DFT results

Formula  Symmetry  Case  Method  Remark  Result  experiment
AlPS$_4$  I$\bar{4}$  biaxially strained by -1% in the (001) plane  HSE06  -  computed band gap 3.5 eV  -
ScHf2N3  Immm  -  PET-MAD-S 1.6 (machine-learned potential)  -  lowest optical phonon at the zone centre (negative if imaginary) 125.4 cm⁻¹  -
WNi$_2$  Immm  -  LAK  -  density of states within about 0.2 eV of the Fermi level 0.550 states/eV per atom; mean Fermi velocity 4.449 10⁵ m/s  -
NbB$_4$  P6$_3$/mmc  -  HISS+SOC  -  computed band gap 0.0 eV  -
NbZn$_2$Ag  P4/mmm  in the NbAu$_2$Ag lattice  HSE06  -  computed band gap 0.0 eV  -
CaAg$_2$Ge$_2$  I4/mmm  uniaxial strain ∥ [110]: -1%  r2SCAN  -  density of states within about 0.2 eV of the Fermi level 0.285 states/eV per atom; energy relative to the unstrained cell 0.420 meV/atom; uniaxial stress, positive in tension -0.716 GPa  -
Cu2Ge  Fm-3m  -  WC  -  lowest optical phonon at the zone centre (negative if imaginary) 152.0 cm⁻¹  -
TiPt$_6$Pd  P4/mmm  external pressure of 10 GPa  r2SCAN  -  volume 15 Å³ per atom  -
β-Nb$_2$N  -  -  rMS-RPBEl  -  formation energy -0.9 eV per atom  formation enthalpy = -255.6 kJ/mol, or -0.8832 eV/atom (298.15 K, combustion bomb calorimetry)
Ti3Ir2ZnGaAl2  Amm2  -  PBEsol  -  volume 15 Å³ per atom  -
delafossite CuAlO$_2$  R$\bar{3}$m  uniaxial strain ∥ [0001]: -2%  CAM-B3LYP  -  computed band gap 7.0 eV  -
In6WO12  R-3  -  r2SCAN  without LO-TO splitting  highest zone-center phonon frequency 819 cm⁻¹  -